Calculated properties

Cd5Pb3S7Te in Cm, #8 / M11 / calculated energy gap 6.80 eV
C16H12S2 in P21, #4 / r²SCANh / calculated energy gap 3.50 eV
Ni5PbAs in P4/mmm, #123 / optB88-vdW / calculated energy gap 0.00 eV
La2Y3LuO9 in P3m1, #156, [0001] axis strained uniaxially by -1.2% / r²SCAN / calculated energy gap 4.53 eV
Pt2CoRu5Al8 in I4/mmm, #139, under biaxial strain of +2% in the (100) plane / SCAN / calculated energy gap 0.00 eV
Tl2FeSe2 in Ibam, #72 / HISS (remark: not the ground state) / calculated energy gap 1.58 eV
MnP-type MoAs, under biaxial strain of +2% in the (001) plane / LDA / calculated energy gap 0.00 eV
Ru2Ir9Co in P4/mmm, #123 / PBEsol+SOC / calculated energy gap 0.00 eV
CuAuSn in I4/mmm, #139, [100] axis strained uniaxially by +3.6% / PBEsol+D3(BJ) / calculated energy gap 0.00 eV
beta-MoGe2, under biaxial strain of -1.2% in the (100) plane / HSE06 / calculated energy gap 0.00 eV [observed: unstrained MoGe2 (phase not stated): band gap 0 eV (metallic, no gap)]
MoTiTe4 in P2/m, on the lattice of HfTiTe4 / HSE06 / calculated energy gap 0.00 eV
ZrVNi2Ge4 in P4mm, #99, constrained to the ZrTiNi2Ge4 lattice / BEEF-vdW / calculated energy gap 0.00 eV
Cu4Zn2SiGeSe6Te2 in Pm, #6, +1.8% [010]/[100] shear strain / PBEsol / calculated energy gap 0.00 eV
Ti5CoSi2 in P-4m2, #115 / PBEsol / calculated energy gap 0.00 eV
Y5O7 in C2/m, +1.5% uniaxial strain along [010] / r²SCAN / calculated energy gap 0.00 eV
MoFe2Ge in Ama2, #40 / r²SCAN / calculated energy gap 0.00 eV
RaMnSO6 in P312, #149, under 6 GPa / BEEF-vdW / calculated energy gap 1.06 eV
Sn4SSeTe2 in Cmmm, #65 / vdW-DF-cx / calculated energy gap 0.00 eV
PbTa2O2F8 in P-1, #2, constrained to the PbV2O2F8 lattice / DSH / calculated energy gap 7.80 eV
Ir2Ga5 in C2/c, #15, [010] axis strained uniaxially by -1% / HSE03 / calculated energy gap 0.00 eV
Cd3HgZnS5 in R3m, #160 / GW (G0W0 from r²SCAN) / calculated energy gap 1.46 eV
LaLuAl2O6 in P4/mmm, #123, under 3 GPa / r²SCAN / calculated energy gap 3.75 eV
AmO2 in I41/amd, #141 / HSE06 (remark: doubtful) / calculated energy gap 0.45 eV
Mg2SnS4 in I-42m, #121, under biaxial strain of +3.6% in the (100) plane / WC / calculated energy gap 2.32 eV [observed: unstrained Mg2SnS4 (orthorhombic, Pnma): band gap 2.05 eV (approximate)]
ZrVS3Se in Pm, #6, [010] axis strained uniaxially by -0.75% / HISS (remark: doubtful: the run may have ended in a false, metastable or unconverged electronic or spin state) / calculated energy gap 0.00 eV
Pb4Cd4Se2Te3S3 in Pm, #6 / HSE06 (remark: doubtful: the cells may differ in a second way, such as a distortion that only some of them made, so their differences needn't come from the stated change) / calculated energy gap 1.11 eV
TiZr3S6Se2 in R-3m, #166 / HSE06 / calculated energy gap 0.56 eV
ordered Sc2Te0.5Se2.5 in C2, #5 / evGW0@PBEsol / calculated energy gap 2.20 eV
LaAuZnBi2 in P3m1 / HSEsol / calculated energy gap 0.00 eV
MnIrP in P-62m / HSE12s / calculated energy gap 0.00 eV
FeTlO3 in R-3, +2.25% shear strain between [1-100] and [11-20] / AK13 / calculated energy gap 0.00 eV
CdI2-type HfS2, [0001] axis strained uniaxially by -1% / r²SCAN / calculated energy gap 1.22 eV [observed: unstrained HfS2 (CdI2-type layered hexagonal, P-3m1): band gap 2.01 eV (single crystal, 300 K, optical absorption)]